Simulation summary

Compound, Symmetry, System, experiment, Theory, Remark, Ionization potential (IP) [eV]
K2MgGeS4, C2, "(100) surface, 10.6 Å film", -, HISS+SOC, -, 6.73
K4ZnSb2 (10-10) surface, No. 166, slab thickness = 8.6 Å, -, DFT (r2SCAN), -, 2.38
GeI2, No. 164, "free-standing 2D crystal, 4 monolayers", -, TASK, -, 5.91
K2CN2 (1 0 0) surface, No. 12, slab thickness = 10.9 Å, -, DFT (r2SCAN), -, 3.36
SnGeSe2, P21/m, "sheet, 2 layers", -, HISS, -, 5.13
Sr2Bi2O2S3 (0 1 0) surface, No. 12, slab thickness = 4.0 Å, -, hybrid DFT (HSE06), -, 5.92
MgB2C2 (0 0 1) surface, No. 58, slab thickness = 8.3 Å, -, r2SCAN+D3(BJ), -, 5.27
BaScAgS2Se (1 1 0) surface, No. 63, slab thickness = 3.8 Å, -, r2SCAN+rVV10, -, 4.65
CuGa2AsSe2 (0 1 0) surface, No. 36, slab thickness = 6.8 Å, -, DFT (PBEsol), -, 4.96
ZrS2, No. 166, "free-standing 2D crystal, 3 monolayers", "ZrS2 (P-3m1): ionisation energy = 6.9 eV (single crystal, (001) face, photoemission threshold)", rVV10, -, 6.57
FePd2O6, -, "Pd_Fe (q = 0) defect in a sheet, 36-site supercell", -, DFT-LDA, doubtful, 7.37
TaIrO4 (1 0 0) surface, No. 12, slab thickness = 17.8 Å, -, r2SCAN+D3(BJ)-ATM, -, 6.51
As2Se3, -, free-standing 2D crystal, -, DFT (PBEsol), -, 5.14
ordered GaP0.2Sb0.8 (0 1 0) surface, No. 44, slab thickness = 10.6 Å, -, HSE12, -, 5.06
MgAgInSe3 (0 1 0) surface, No. 8, slab thickness = 8.5 Å, -, optB88-vdW, -, 5.87
ordered In0.2Al0.8As0.2Sb0.8 (11-20) surface, No. 160, slab thickness = 8.7 Å, -, hybrid DFT (HSE06), -, 5.30
HfW2RuO8 (0 1 0) surface, No. 35, slab thickness = 3.4 Å, -, DFT (r2SCAN), -, 6.66
AgCoCl3, -, "V_Cl (q = 0) defect (site 1 of 3) in a sheet, 20-site supercell", -, r2SCAN+rVV10, not the ground state; doubtful, 6.16
HgZn2S2Se, P3m1, "(11-20) surface, 4.0 Å film", -, DFT-LDA, -, 6.17
Cu2ZrF8 (1 0 1) surface, No. 97, slab thickness = 4.7 Å, -, DFT (r2SCAN), -, 7.51
ordered Sn0.25Si0.25Ge0.5 (0 1 0) surface, No. 44, "13.6 Å slab, dangling bonds saturated with H", -, hybrid DFT (HSE06), -, 4.41
Al2V2O7 (0 0 1) surface, No. 15, slab thickness = 4.8 Å, -, hybrid DFT (HSE06), -, 6.92
CaZnGe (11-20) surface, No. 194, slab thickness = 4.2 Å, -, DFT (PBEsol), -, 2.85
ordered AlP0.8Sb0.2 (0 1 0) surface, No. 8, slab thickness = 5.9 Å, -, DFT (PBEsol), -, 5.44
Cd4ZnS5, -, "(010) film, about 10 Å thick ({110} on the underlying cubic axes), with O for the outermost S", -, hybrid DFT (HSE06), -, 6.03
ordered Mg0.2Hg0.8Te (0 1 0) surface, No. 160, slab thickness = 4.6 Å, -, DFT (PBEsol), -, 5.15
CsO3 (0 0 1) surface, No. 14, slab thickness = 7.7 Å, -, hybrid DFT (HSE06), -, 4.59
CuC3NH4I, -, free-standing 2D crystal, -, HISS, -, 5.50
Sc5SbSe5 (1 0 0) surface, No. 12, slab thickness = 5.8 Å, -, r2SCAN+SOC, -, 3.75
KCNSe (0 1 0) surface, No. 14, slab thickness = 3.7 Å, -, BEEF-vdW, -, 5.42
NaSr3Sb2H (0 1 0) surface, No. 71, slab thickness = 12.2 Å, -, BEEF-vdW, -, 2.81
Pb2CdSeTe2 (1 1 0) surface, No. 12, slab thickness = 12.5 Å, -, TM, -, 4.80